Computed values

When monoclinic Sc2Ti3Sn4 (#14) is calculated with r²SCAN, the magnitude of the Ti spin magnetic moment with spin-orbit coupling is 0.55 μ_B and the net spin magnetisation including spin-orbit coupling is 2.37 μB per formula unit.
When monoclinic Hf2CoIrSb2 (#6) is calculated with r²SCAN, the Bader volume averaged over Hf sites is 14.4 Å³, the Bader volume averaged over Co sites is 16.1 Å³, the Bader volume averaged over Ir sites is 24.2 Å³ and the Bader volume averaged over Sb sites is 24.2 Å³.
When SrIrPt (Imma) is calculated with r²SCAN, the magnetic moment is 0.05 μB per atom.
We ran r2SCAN+U on rhombohedral RaPuF6 (#166) and found that its formation energy relative to the convex hull is 59 meV atom⁻¹ and its ρ_calc is 4.28 g/cm3.
We ran r2SCAN+rVV10 on triclinic C16H4N4Cl4 (#2) and found that its atomic volume is 12.3 Å³/atom. Experiment gives it a volume of 12.89 Å³/atom (296 K, diffraction).
When triclinic HfPd7Au4 (#2) is calculated with HSE06, the calculated Eg is 0.00 eV.
When orthorhombic Cs2(NO2)(NO3) (#46) is calculated with r2SCAN shifted to the HSE06 gap, the direct absorption edge (α = 1 μm⁻¹) is 4.34 eV, the calculated blueshift of the absorption onset from the bandgap is 0.09 eV, the direct absorption edge (α = 10 μm⁻¹) is 6.37 eV, the α_dir(589 nm) is 0.00 per μm and the η_max of an ideal 0.5 μm thick solar cell (direct transitions only) is 0.0 %.
When NaAgNpCl6 (P-31c) is calculated with r2SCAN+rVV10 shifted to the HSE06 gap, the direct absorption edge (α = 1 μm⁻¹) is 3.13 eV, the calculated blueshift of the absorption onset from the bandgap is 0.05 eV, the direct absorption edge (α = 10 μm⁻¹) is 3.74 eV, the α_dir(589 nm) is 0.00 per μm and the η_max of an ideal 0.5 μm thick solar cell (direct transitions only) is 3.2 %.
When tetragonal MgPt5Sn (#123) is calculated with r²SCAN (remark: metallic, and in good metals electrons carry most of the heat), the K/μ is 2.57, the longitudinal speed of sound is 4.23 km/s, the sound velocity vT (shear mode) is 2.14 km/s, the mean sound speed is 2.40 km/s, the Debye characteristic temperature is 278 K and the theoretical minimum κL is 0.72 W/m·K.
We ran HSE06 on monoclinic PdSeO3 (palladium selenite) (#12) and found that its calculated Eg is 2.19 eV. Measurements on PdSeO3 (P21/m) find an optical gap of 2.71 eV (nanostructure, 2 layers, UV-vis absorption).
When monoclinic K6Au2HgO (#12) is calculated with HSE06, the calculated band gap with SOC is 0.00 eV.
We ran r²SCAN on orthorhombic LiDyO2 (#62) and found that its occupation n_5d per Dy atom is 1.3, its VBM-referenced center of mass of the occupied Dy 5d partial DOS is -1.88 eV, its occupation n_2p per O atom is 5.1 and its VBM-referenced center of mass of the occupied O 2p partial DOS is -1.24 eV.
We ran r²SCAN on CdIn5Ga4 (P4/mmm) and found that its avg. Bader charge (Cd) is 0.00 e, its avg. Bader charge (In) is 0.09 e and its avg. Bader charge (Ga) is -0.11 e.
We ran r²SCAN on tetragonal CaRhSb2 (#129) and found that its saturation magnetisation μ_0M_s is 0.034 T and its spin polarization of the density of states at the Fermi level is 21 %.
We ran r2SCAN+rVV10 on orthorhombic TlNbOCl4 (#61) and found that its me* along b is 1.5 m0, its electron effective mass along [001] is 3.9 m0 and its me* along a is 24 m0.
We ran r2SCAN+rVV10 shifted to the HSE06 gap on tetragonal TbOAt (#129) and found that its index of refraction at 589 nm for light polarized perpendicular to the c-axis is 2.41 and its refractive index nc at 589 nm is 2.24.
We ran r²SCAN on cubic Ti4CoNi (#216) and found that its D(EF) is 0.86 per eV per atom.
We ran r²SCAN on tetragonal Mg4Au5In (#123) and found that its occupation n_5d per Au atom is 9.8, its barycentre of the filled part of the Au 5d band referenced to the Fermi energy is -5.05 eV, its occupation n_5s per In atom is 1.3, its barycentre of the filled part of the In 5s band referenced to the Fermi energy is -5.54 eV, its occupation n_5p per In atom is 2.4 and its barycentre of the filled part of the In 5p band referenced to the Fermi energy is -4.05 eV.
We ran r²SCAN on tetragonal ordered TiTa0.5Nb0.5 (#123) and found that its density of states at the Fermi level with spin-orbit coupling is 1.21 per eV per atom and its cohesion energy calculated with SO coupling is 5.70 eV/atom.
When trigonal Pt2GaSe3 (#164) is calculated with r2SCAN+rVV10, the atomic volume is 19.9 Å³/atom.
When Pb2ZnF6 (P42/ncm) is calculated with r²SCAN, the m*_DOS (electrons) is 0.78 m0, the NC (300 K) is 1.7e+19 cm⁻³, the ΔE to next CB is 0.20 eV, the hole effective mass is 1.5 m0, the hole density-of-states effective mass is 3.1 m0 and the hole effective density of states (Nv) at room temperature is 1.4e+20 cm⁻³.
When orthorhombic Sr4PdPt3 (#25) is calculated with r²SCAN, the imaginary dielectric function ε2 (interband only) at 3 eV is 11 and the imaginary dielectric function ε2 (interband only) at 5 eV is 5.3.
When YPdGe (Imm2) is calculated with r²SCAN, the occupation n_4p per Ge atom is 3.1 and the barycentre of the filled part of the Ge 4p band referenced to the Fermi energy is -2.84 eV.
When monoclinic KAgBiCl6 (#5) is calculated with r2SCAN+rVV10, the Vzz at the Bi nucleus is 16.8 ×10²¹ V/m², the η of the EFG at Bi is 0.18, the size of the Bi NMR quadrupolar coupling CQ is 172 MHz and the Bi NQR frequency ν_NQR (highest line) is 28.5 MHz.